DFT results

Formula & Symmetry & System & Theory & Cell volume per atom [Å3/atom] & experiment \\
\hline
KBe2BO3F2 & R32, no. 155 & relaxed from the R32 structure & SevenNet-l3i5+D3(BJ) (machine-learned potential) & 11.8 & volume = 11.78 Å³/atom (diffraction) \\
BaSc2SnO6 & P4/mmm, no. 123 & - & PBEsol & 13.5 & - \\
KCdCO3Cl & P-6m2, no. 187 & - & SCAN & 16.2 & - \\
CaAu4Sb2 & R-3m & - & PET-MAD-S 1.6 (machine-learned potential) & 22.7 & - \\
Mo5Al2C2N & R-3m, no. 166 & under 10 GPa pressure & PET-OMAD-S (machine-learned potential) & 11.8 & - \\
alpha-KrF2 & - & under 1 GPa pressure & LDA & 15.3 & - \\
Co2IrNi3Ga2 & P-4m2, no. 115 & (001) plane strained biaxially by +1.5% & PBEsol & 11.7 & - \\
Sn6Ge5Si & P3m1, no. 156 & - & r2SCAN & 28.6 & - \\
UAsTe & P4/nmm, no. 129 & - & PBEsol & 23.9 & volume = 25.36 Å³/atom (diffraction) \\
Nb3Au2 & I4/mmm, no. 139 & -1.5% uniaxial strain parallel to [001] & PBEsol & 17.2 & unstrained Nb3Au2 (I4/mmm): volume = 17.34 Å³/atom (diffraction) \\
Pt2NiAl3 & P-4m2, no. 115 & - & r2SCAN & 16.5 & - \\
PdNiGe & P4/nmm, no. 129 & - & SevenNet-l3i5 (machine-learned potential) & 13.9 & - \\